Computed values

Within WC, anti-ReO3 Cu3N (under biaxial strain of +1.6% in the (110) plane) (remark: doubtful: the gap is so narrow that the bands may be crossed or inverted) is found to have a calculated E_g^dir of 0.461 eV. As measured, Cu3N (Pm-3m) has a smallest direct gap of 2.21 eV (film, deposited in pure N2 at 3.5 Pa, Tauc plot). Within PBEsol+DMFT, Co1 Ni4 Pd3 (P4/mmm, no. 123) is found to have a calculated band-gap energy of 0.0 eV. Within HSE06 hybrid DFT, Ag3AsS4 (Pmn21) (+2% biaxial strain in the (100) plane) is found to have a cell parameter a of 7.739 Å, a unit-cell parameter b of 7.130 Å, a c lattice constant of 6.789 Å, a ρ of 4.670 g/cm^3, a mean nearest-neighbour distance of 2.331 Å and a minimum distance from Ag to its nearest neighbors of 2.567 Å. In experiments on Ag3AsS4 (Pmn21), a = 7.801, b = 6.973, c = 6.567 Å (diffraction, on the paper's own axes). Within AM05, CoCrRhSe4 (Cm) (spins up-up-down) is found to have a total magnetic moment per atom of 0.1 μ_B/atom. Within DFT-LDA, Ni2In-type CaH2 (P6_3/mmc, no. 194) (relaxed from Cmcm) is found to have an atomic volume of 10 Å^3/atom. In the lab, CaH2 (Pnma) shows a volume of 12.23 Å³/atom (293 K, diffraction). Within r2SCAN meta-GGA, NaLiHfF6 (P312) (remark: doubtful) is found to have a direction-averaged hole mass m_h (harmonic mean) of 2.528 m_0. Fe1 Ni1 Pd1 V1 (P2/m, no. 10) was studied in DFT (PBEsol), where its mean V-site bond distance (CN = 12) equals 2.590 Å. Ti2S (P63/mmc) (on the lattice of Ti2Se) was studied in mBEEF, where its DOS near E_F (about ±0.2 eV) equals 0.842 states/eV per atom. Within rev-vdW-DF2, Ca2 H2 O3 (P-3m1, no. 164) is found to have a ρ of 2.580 g/cm^3, a mean nearest-neighbour distance of 1.572 Å, a cell parameter a of 3.484 Å, a c lattice constant of 7.968 Å and a mean Ca-site bond distance (CN = 6) of 2.387 Å. Within rev-vdW-DF2, As4Te3 (R-3m) is found to have an atomic volume of 26 Å^3/atom. Ag1 Co1 Ni2 Pd4 (P4mm, no. 99) was studied in HSE06 hybrid DFT, where its DOS near E_F (about ±0.2 eV) equals 0.386 states/eV per atom, its spin polarization near E_F equals -48.08 % and its largest local spin magnetic moment μ_spin equals 2.443 μ_B. Within DFT (PBEsol), Ca1 O4 Ru1 (I4_1/amd, no. 141) (under biaxial strain of -3% in the (001) plane) is found to have an atomic volume of 14 Å^3/atom.